Measurements on Zn2P2S6 (C2/m) find a band gap of 3.5 eV. Calculations on Zn₂P₂S₆ (space group C2/m) with DD-r2SCANH with spin-orbit coupling yield a computed energy gap of 3.63 eV.
Measurements on SiO2 (phase not stated) find a cohesive energy of 1861.3 kJ/mol (atomization enthalpy from thermochemical formation enthalpies). Measurements on SiO2 (tridymite, orthorhombic) find a density of 2.27 g/cm³. Calculations on siliceous ferrierite (SiO₂) (space group Immm) with r²SCAN yield a mass density of 1.77 g/cm3, an energy relative to the most stable decomposition products of 19 meV atom⁻¹ and a cohesive energy of the solid of 6.45 eV/atom.
With r²SCAN, we obtain for Sc₂ZrN₃ (space group P6₃/mmc) a maximum atomic magnetic moment μ_max of 0.22 μB, a net magnetization of 0.00 T, a magnitude of the spin polarization at the Fermi level of 0.00 % and an E(lowest non-FM order) − E(FM) of -9 meV per magnetic atom.
Calculations on a (103)-oriented orthorhombic Ag₂SO₄ surface with r2SCAN+rVV10 yield a surface energy of 0.54 J/m^2.